Q: What does r²SCAN+D3(BJ) give for monoclinic SrBi₂O₄ (space group C2/m, monoclinic)?
A: The lattice constant a is 19.27 Å, the lattice constant b is 4.328 Å, the lattice constant c is 6.036 Å, the density is 7.532 g/cm³, the mean distance to the nearest neighbour is 2.126 Å and the β of the conventional cell is 93.90 °.
Experimentally, SrBi2O4 (C2/m) has a = 19.301, b = 4.356, c = 6.105 Å (X-ray powder diffraction, on the paper's own axes) and a density of 7.392 g/cm³ (from XRD lattice parameters).

Q: What does DFT-HSE06 give for tetragonal Pb₄CdS₃Se₂ (space group I4mm, tetragonal) (same cell size and shape as Pb₄MgS₃Se₂)?
A: The mean distance to the nearest neighbour is 2.812 Å and the mean distance from the Cd site to its 6 nearest neighbours is 2.894 Å.

Task: estimate the DFT-PBEsol result for cubic ordered Sc₃Sn₀.₅Si₀.₅O (space group Fm3̄m, cubic).
Answer: bulk modulus 115 GPa

Q: What does PET-MAD-S 1.6 (machine-learned potential) give for La2PtAl3 (space group R-3m) (at 2 GPa)?
A: The volume is 20.4 Å³ per atom.

Q: What does DFT-r2SCAN give for cubic VTi₃ (space group Fm3̄m, cubic)?
A: The volume is 17.0 Å³ per atom.

Task: estimate the DFT (LDA) result for orthorhombic Nb₄Mo₃Pt (space group Pmmm, orthorhombic).
Answer: volume 16.1 Å³ per atom

Task: estimate the DFT (LDA) result for trigonal CaAg₂S₂ (space group P3̄m1, trigonal) (same cell size and shape as SrAg₂S₂).
Answer: computed band gap 0.58 eV

Task: estimate the DFT-PBEsol result for Mg2SnPbS2Se2 (space group Cm).
Answer: volume 22.5 Å³ per atom